{"compound": "ordered Ga₀.₅Al₁.₅NBi", "space_group": "Cmm2, no. 35", "system": "fixed GaAl₃N₂Sb₂ cell", "method": "GGA-PBEsol", "lowest zone-centre optic mode frequency (negative when imaginary) [cm-1]": -98.71}
{"compound": "MgTe", "space_group": "P3m1", "method": "r2SCANh", "computed band gap Eg [eV]": 3.58, "experiment": "MgTe (F-43m): band gap = 3.67 eV (2 K)"}
{"compound": "VAu intermetallic", "space_group": "P4/nmm, no. 129", "system": "fixed TiAu cell", "method": "r²SCAN", "remark": "doubtful", "lowest zone-centre optic mode frequency (negative when imaginary) [cm-1]": 85.55}
{"compound": "Ni₅AsTe₂", "space_group": "I4/mmm, no. 139", "method": "DFT-LDA", "mean atomic volume [Å³ per atom]": 15.2}
{"compound": "Ti₃TaNb₂W₃Al₃", "space_group": "Imm2, no. 44", "method": "N12", "lowest zone-centre optic mode frequency (negative when imaginary) [cm-1]": 98.88}
{"compound": "tantalum platinum silicide TaPtSi", "space_group": "P6₃mc, no. 186", "method": "LDA (VWN)", "near-Fermi-level density of states (DOS, window half-width ≈ 0.2 eV) [states/eV per atom]": 0.645}
{"compound": "indium nitride InN", "space_group": "F4̄3m, no. 216", "system": "+0.8% biaxial strain parallel to (001)", "method": "HSE", "computed min. direct gap [eV]": 0.477, "experiment": "unstrained InN (zincblende, F-43m): band gap = 0.61 eV (direct)"}
{"compound": "HfCu", "space_group": "Pmma", "system": "on the lattice of HfPd", "method": "HSE03+SOC", "near-Fermi-level density of states (DOS, window half-width ≈ 0.2 eV) [states/eV per atom]": 1.052, "mean Fermi speed [10⁵ m/s]": 2.483}
{"compound": "titanium telluride TiTe₂", "space_group": "P6₃mc, no. 186", "system": "+3% biaxial strain parallel to (0001)", "method": "v2-sregTM", "computed band gap Eg [eV]": 0.00, "experiment": "unstrained TiTe2 (P-3m1): band gap = 0 eV (metallic, no gap)"}
{"compound": "Pt₂P₃N", "space_group": "P2₁, no. 4", "system": "uniaxial [010] strain of -3%", "method": "r²SCAN", "mean atomic volume [Å³ per atom]": 14.0}
{"compound": "Ge₄SnC₃", "space_group": "P3m1, no. 156", "method": "OFR2", "near-Fermi-level density of states (DOS, window half-width ≈ 0.2 eV) [states/eV per atom]": 0.197}
{"compound": "TiRu₂RhAl₂ intermetallic", "space_group": "P2/m, no. 10", "method": "MS-PBEl", "mean atomic volume [Å³ per atom]": 13.7}
{"compound": "ordered Nb₀.₂₅Ta₀.₇₅", "space_group": "Immm, no. 71", "system": "pressure: 8 GPa", "method": "GGA-PBEsol", "lowest zone-centre optic mode frequency (negative when imaginary) [cm-1]": 107.7}
{"compound": "Mg₂ScPd₂ intermetallic", "space_group": "C2/m, no. 12", "system": "uniaxial [001] strain of +0.8%", "method": "GGA-PBEsol", "near-Fermi-level density of states (DOS, window half-width ≈ 0.2 eV) [states/eV per atom]": 0.489, "ΔE vs. the undeformed cell [meV/atom]": 0.163, "uniaxial normal stress (compression negative) [GPa]": 0.069}
{"compound": "Sc2SbSe", "space_group": "R-3m", "method": "mBEEF", "heat of formation [eV atom⁻¹]": -1.34}
{"compound": "strontium bismuth oxide SrBi₂O₆", "space_group": "P3̄1m, no. 162", "method": "r²SCAN", "remark": "without LO-TO splitting", "highest-frequency Γ mode without LO–TO splitting [cm-1]": 578}
{"compound": "WNi₃In₂ intermetallic", "space_group": "P4/mmm, no. 123", "method": "HSE", "heat of formation [eV atom⁻¹]": 0.03}
{"compound": "magnesium vanadium silicide MgVSi", "space_group": "P4/nmm, no. 129", "system": "pressure: 4 GPa", "method": "DFT-LDA", "near-Fermi-level density of states (DOS, window half-width ≈ 0.2 eV) [states/eV per atom]": 0.483}
{"compound": "Mn₂Co₃RuSn₂ intermetallic", "space_group": "Fmmm, no. 69", "method": "GGA-PBEsol", "near-Fermi-level density of states (DOS, window half-width ≈ 0.4 eV) [states/eV per atom]": 0.600, "spin polarisation in the vicinity of the Fermi level [%]": 42.14, "VRH shear modulus G [GPa]": 83.57, "VRH-averaged elastic modulus E [GPa]": 219.3, "frequency of the highest optical mode at Γ in the computed cell [cm-1]": 305.5, "largest local magnetic moment (spin contribution) [μ_B]": 3.253}
{"compound": "Na₂GeN₂", "space_group": "I4/mmm, no. 139", "system": "-1.5% biaxial strain parallel to (100)", "method": "HSE", "remark": "without LO-TO splitting", "highest-frequency Γ mode without LO–TO splitting [cm-1]": 1013}
{"compound": "NiPtAl₂ intermetallic", "space_group": "P4/mmm, no. 123", "method": "GGA-PBEsol", "remark": "without LO-TO splitting", "highest-frequency Γ mode without LO–TO splitting [cm-1]": 344}
{"compound": "gold scandium sulfide AuScS₂", "space_group": "R3̄m, no. 166", "method": "r²SCAN", "heat of formation [eV atom⁻¹]": -1.42}
{"compound": "ZrTiN₂O", "space_group": "C2/m, no. 12", "method": "GGA-PBEsol", "bulk modulus B [GPa]": 192}
{"compound": "EuAgSeF", "space_group": "P4/nmm, no. 129", "system": "uniaxial [110] strain of +2%", "method": "r2SCAN+SOC", "magnetization M [Bohr magnetons per atom]": 1.74}